[r2SCAN] Zr3In2B4 in No. 164: enthalpy of formation = -0.75 eV atom⁻¹
[r2SCAN] Fe3Ni2Cu3 in No. 123 (remark: the magnetic order is undecided): net spin moment = 1.26 μB per atom
[r²SCAN+DMFT at 600 K, paramagnetic] KNiO2 in No. 12, double counting: following, bands: r2scan, kelvin: 600: DMFT gap in the paramagnetic phase = 1.2 eV
[r²SCAN+rVV10] chalcopyrite LiAlTe2: mean atomic volume = 29.7 Å³/atom
[r²SCAN+rVV10] KP3I4 in No. 14: B0 = 12 GPa
[r2SCAN] wurtzite LaN in No. 186: density ρ = 5.79 g/cm^3, E_coh per atom = 5.86 eV atom⁻¹ [lab value: LaN (Fm-3m): density = 6.73 g/cm³, cohesive energy = 1205 kJ/mol, or 6.244 eV per atom (heats of formation)]
[PBEsol] NbMnP in No. 62: calculated electronic band gap = 0.00 eV
[r2SCAN] Re5B7 in No. 194: enthalpy of formation = -0.22 eV atom⁻¹
[r2SCAN] CuAu-type CuGaSe2: shear modulus G = 32 GPa, E = 83 GPa
[r²SCAN+rVV10] LaScC2 in No. 10: net spin moment = 0.00 μB per atom
[r²SCAN+rVV10] MoMnSb2 in No. 8: density ρ = 7.51 g/cm^3, decomposition energy ΔEd (compound minus competing phases) = 67 meV/atom, E_coh per atom = 3.82 eV atom⁻¹, DOS at EF = 0.47 per eV per atom
[the learned potential PET-MAD, at its own relaxed structure and not DFT's] AuIrO3 in No. 10: MLIP-relaxed volume = 12.72 Å³/atom, formation energy from a machine learning potential at its own optimized geometries = -0.568 eV atom⁻¹, machine-learned force field energy above the hull of competing phases at MLFF-optimised geometries = 49 meV/atom
[r2SCAN] Mn2PtAl in No. 62: site magnetic moment (max.) = 3.71 μ_B, magnetisation μ0M = 0.00 T, spin polarization ratio at the Fermi energy (absolute value) = 0.00 %, energy of the lowest non-ferromagnetic order relative to the ferromagnetic state = -155 meV per magnetic atom
[r²SCAN+rVV10] Zn4PF5 in No. 3: mean atomic volume = 13.0 Å³/atom
[HSE06] Be2IrO4 in No. 122: calculated smallest direct gap = 2.35 eV
[r2SCAN] Mo4C3 in Pmn21, no spin: enthalpy of formation = -0.07 eV atom⁻¹
[PBEsol+DMFT at 600 K with a fixed double counting, paramagnetic] Mn3Au in No. 194, double counting: fixed, kelvin: 600: DMFT gap in the paramagnetic phase = 0.0 eV, maximum persistent local magnetic moment along one axis in the paramagnetic state (DMFT) = 3.70 μ_B, largest equal-time local moment ⟨m_z²⟩^(1/2) from dynamical mean-field theory (DMFT) = 3.83 μ_B
[r²SCAN+rVV10] Mn2GeTaSe6 in P21/m: mean atomic volume = 21.8 Å³/atom
[r2SCAN] MnOs in No. 221: density ρ = 15.13 g/cm^3, decomposition energy ΔEd (compound minus competing phases) = 55 meV/atom, E_coh per atom = 5.73 eV atom⁻¹, DOS at EF = 0.44 per eV per atom
[r2SCAN] MgRu5 in Pbcm, no spin: enthalpy of formation = 0.03 eV atom⁻¹
[r²SCAN+rVV10] CuC in No. 64: density ρ = 4.77 g/cm^3, decomposition energy ΔEd (compound minus competing phases) = 822 meV/atom, E_coh per atom = 5.10 eV atom⁻¹, DOS at EF = 0.02 per eV per atom [lab value: CuC (face-centered tetragonal, CaC2-like): density = 4.62 g/cm³ (pycnometry)]
[r²SCAN+rVV10] Mg5CBi2 in P-3m1: enthalpy of formation = -0.11 eV atom⁻¹
[r2SCAN] Cr6C in No. 12 (remark: the magnetic order is undecided): site magnetic moment (max.) = 1.18 μ_B, magnetisation μ0M = 0.08 T, spin polarization ratio at the Fermi energy (absolute value) = 6 %
[HSE06] FeIrO3 in No. 194: calculated electronic band gap = 1.13 eV
[r2SCAN] Ca2RhO5 in Pna21: enthalpy of formation = -1.93 eV atom⁻¹
[r²SCAN+U] Cu3WO6 in No. 148: site magnetic moment (max.) = 0.64 μ_B, magnetisation μ0M = 0.00 T, energy of the lowest non-ferromagnetic order relative to the ferromagnetic state = -9 meV per magnetic atom
[r2SCAN] LaIr2O6 in No. 162: shear modulus G = 43 GPa, E = 119 GPa
[r²SCAN+rVV10] Ni2·H2O in No. 28: density ρ = 5.22 g/cm^3, decomposition energy ΔEd (compound minus competing phases) = 219 meV/atom, E_coh per atom = 3.89 eV atom⁻¹, DOS at EF = 0.47 per eV per atom
[r2SCAN] Mn2Ni in No. 71: B0 = 113 GPa
[r2SCAN] Ca3Ga3As4 in P21/m: mean atomic volume = 23.2 Å³/atom
[r²SCAN+rVV10] AuSiAs in No. 160: density ρ = 7.45 g/cm^3, E_coh per atom = 3.96 eV atom⁻¹
[PBE0] LiBO2 in No. 33: mean atomic volume = 7.1 Å³/atom [lab value: LiBO2 (P21/c): volume = 9.26 Å³/atom (diffraction)]